| formula | space group | system | theory | remark | result | measured |
|---|---|---|---|---|---|---|
| wurtzite-derived Zn₂PN₃ | - | Sb dopant on a P site, 8.33% Sb | DFT-LDA | - | calculated widest gap near the Fermi level 2.379 eV; calculated gap between filled and empty levels 2.379 eV | undoped Zn2PN3 (Cmc21): band gap 3.7 eV (powder, diffuse reflectance) |
| P | No. 38 | neutral Cu interstitial, 24-atom cell, from the pure elements | r2SCAN+D3(BJ) | - | formation energy 0.24 eV | - |
| LaRhPdGa₂ | No. 129 | - | DFT-LDA | doubtful: it includes the strain energy of another functional's geometry | formation energy -0.83 eV/atom | - |
| (010)-oriented Sr₂AlGeP surface | No. 11 | 16.9 Å film | HSE06 hybrid DFT | - | ionization potential 3.65 eV | - |